Calculated properties

Task: estimate the MACE-MPA-0 (machine-learned potential) result for rock-salt zirconium nitride (Fm3̄m).
Answer: incompressibility 250 GPa
In the lab, it shows a bulk modulus of 249 GPa (cubic rocksalt).

Q: What does GW (G0W0 from PBE) give for MgZnO2 (P4/mmm) (-2.25% biaxial strain in the (100) plane)?
A: The calculated E_gap is 3.20 eV.
Experiment gives MgZnO2 (alloy, P63mc) a band gap of 4.5 eV (film).

Task: estimate the DFT (PBE) result for InGaAlP₃ (Imm2).
Answer: cell volume per atom 22.6 Å^3/atom

Task: estimate the PBEsol+D3 result for Li2CdSnS4 (I-42m).
Answer: frequency of the lowest Γ-point optical mode (negative values denote imaginary frequencies) 69.23 cm⁻¹

Task: estimate the PBE+D3 result for CdHgI4 (P-4m2) (-1.5% biaxial strain in the (001) plane).
Answer: frequency of the lowest Γ-point optical mode (negative values denote imaginary frequencies) 15.49 cm⁻¹

Task: estimate the DFT (PBEsol) result for C15 ZrV2 (Fd-3m) (-1.2% biaxial strain in the (001) plane) (remark: without LO-TO splitting).
Answer: highest phonon wavenumber at q = 0 (without LO–TO splitting) 260 cm⁻¹

Q: What does DFT (PBEsol) give for YLuO₃ (R3c) (+1.5% strain applied along the [112̄0] axis)?
A: The average electron effective mass is 0.44 m₀.

Q: What does SevenNet-0 (machine-learned potential) give for KBaTi₂O₆ (P4/mmm)?
A: The frequency of the lowest Γ-point optical mode (negative values denote imaginary frequencies) is -214.3 cm⁻¹.

Task: estimate the PET-OMat-S (machine-learned potential) result for LuCoFeO4 (R3m).
Answer: frequency of the lowest Γ-point optical mode (negative values denote imaginary frequencies) 84.22 cm⁻¹

Task: estimate the AM05 result for Cu₂CdZnO₄ (Pm).
Answer: net magnetization 0.00 μ_B/atom

Q: What does PBE+U give for GdMnP (P-62m)?
A: The net magnetization is 1.38 μ_B/atom.

Q: What does rev-vdW-DF2 give for InScZnO₄ (R3m)?
A: The average electron effective mass is 0.27 m₀.

Q: What does DFT (PBEsol) give for KScO₂ (R3̄m) (-1.5% strain applied along the [11̄00] axis)?
A: The calculated E_gap is 3.51 eV.

Task: estimate the DFT (PBEsol) result for TaNbC₂ (P6̄m2) (at the lattice parameters of TaNbN₂).
Answer: average nearest-neighbor distance 2.194 Å and mean distance between the carbon site and the 6 closest atoms 2.195 Å

Task: estimate the hybrid DFT (HSE06) result for Cd5S2Se3 (I-4m2).
Answer: calculated E_gap 1.62 eV

Q: What does GFN1-xTB (tight binding) give for AlB3N4 (Imm2) (at 3 GPa)?
A: The calculated E_gap is 0.44 eV.

Task: estimate the optB88-vdW result for W₃MoS₈ (Imm2) (-3% uniaxial deformation along [100], cell otherwise fixed).
Answer: mh* (harmonic average over directions) 0.759 m₀, total energy per atom referenced to zero strain 13.25 meV/atom and uniaxial normal stress (compression negative) -8.049 GPa

Task: estimate the PET-OMAD-S (machine-learned potential) result for ZrTaSiGe (Pmmm).
Answer: formation energy per atom -0.42 eV atom⁻¹

Task: estimate the DFT (PBEsol) result for CoPt2NiSi4 (Pm).
Answer: cell volume per atom 13.2 Å^3/atom

Task: estimate the DFT (PBEsol) result for Ti2NbCN2 (P-3m1) (-4.5% biaxial strain in the (0001) plane, other dimensions held).
Answer: total energy per atom referenced to zero strain 96.20 meV/atom and average in-plane stress (tensile positive) -37.82 GPa

Task: estimate the CHGNet 0.3.0+D3(BJ) (machine-learned potential) result for Ga₆AlInP₈ (Pm) (+1.6% strain applied along the [010] axis).
Answer: total energy per atom referenced to zero strain 0.648 meV/atom and uniaxial normal stress (compression negative) 0.614 GPa

Q: What does GFN1-xTB (tight binding) give for HfGeSi₄N₈ (F4̄3m)?
A: The Poisson's ratio (Voigt–Reuss–Hill average) is 0.271, the polycrystalline P-wave velocity is 7.637 km s⁻¹, the transverse sound velocity vt of the polycrystalline aggregate is 4.281 km s⁻¹ and the θD from elastic constants is 660.9 K.

Q: What does DFT (PBEsol) give for Ta₆PtAl (P4̄m2)?
A: The cell volume per atom is 17.0 Å^3/atom.

Task: estimate the PBE+D3(BJ) result for HfSnSe4 (P-3m1) (on the lattice of HfTiSe4).
Answer: average nearest-neighbor distance 2.650 Å and mean distance between the tin site and the 6 closest atoms 2.660 Å